Calculated properties

Compound & Space group & System & Method & Calculated smallest direct gap [eV] & measured \\
\hline
TlGaTe2 & I4/mcm & (100) surface, 12.5 Å film & GGA-PBEsol & 0.565 & - \\
xenotime-type scandium(III) phosphate & - & - & GGA-PBE & 4.968 & - \\
BAlNP & R3m, no. 160 & (11$\bar{2}$0) face, 6.3 Å thick film & HSE06@PBE & 2.577 & - \\
Sb2SeTe2 & R3m & sheet, 1 layer & vdW-DF-C09 & 1.019 & bulk Sb2SeTe2 (alloy, R-3m): band gap 0.38 eV (4.2 K, infrared transmission) \\
carbon (C) & Fd$\bar{3}$m, no. 227 & (1 1 0) face, 8.8 Å layer with hydrogen surface passivation & GGA-PBEsol & 2.138 & bulk C (diamond, Fd-3m): smallest direct gap 7.02 eV (single crystal, 295 K, type IIb, optical) \\
Cs$_{3}$BrI$_{2}$ & Cmmm, no. 65 & (1 0 0) face, 12.6 Å thick film & PBE0@PBE & 5.045 & - \\
BiSnSbTe$_{4}$ & R3m, no. 160 & 2D slab, 1 monolayer & r2SCAN+rVV10 & 0.934 & - \\
2H ε-gallium monoselenide & - & 2D slab, 2 monolayers & HSE06@PBE & 2.253 & bulk GaSe (2H epsilon layered hexagonal, P-6m2): smallest direct gap 2.02 eV (300 K, optical absorption) \\
HfSiC$_{2}$ & R3m, no. 160 & (11$\bar{2}$0) face, 8.2 Å thick film & PBE0@PBE & 2.274 & - \\
yttrium orthoniobate (YNbO$_{4}$) & P2$_{1}$, no. 4 & (1 0 0) face, 15.3 Å thick film & HSE06@PBE & 4.588 & bulk YNbO4 (monoclinic fergusonite, C2/c): band gap 4.55 eV (powder, UV-vis diffuse reflectance) \\
AlSc$_{4}$N$_{5}$ & Immm, no. 71 & (0 1 0) face, 8.9 Å thick film & HSE03 & 1.238 & - \\
Al$_{2}$In$_{3}$As$_{4}$Sb & R3m, no. 160 & (11$\bar{2}$0) face, 6.5 Å thick film & GGA-PBE & 0.435 & - \\
LiNbO3-type lithium metatantalate & - & - & PBE0@PBE & 6.408 & smallest direct gap 4.9 eV (298 K) \\
ditantalum pentoxide (Ta$_{2}$O$_{5}$) & Cmmm, no. 65 & (0 1 0) face, 6.5 Å thick film & HSE06@PBE & 4.810 & bulk Ta2O5 (Amm2): band gap 4.0 eV (powder, diffuse reflectance) \\
aluminium monoselenide (AlSe) & C2/m, no. 12 & - & HSE06@PBE & 2.817 & - \\
HfZrS4 & P2/m & sheet, 1 layer & r²SCAN & 1.450 & - \\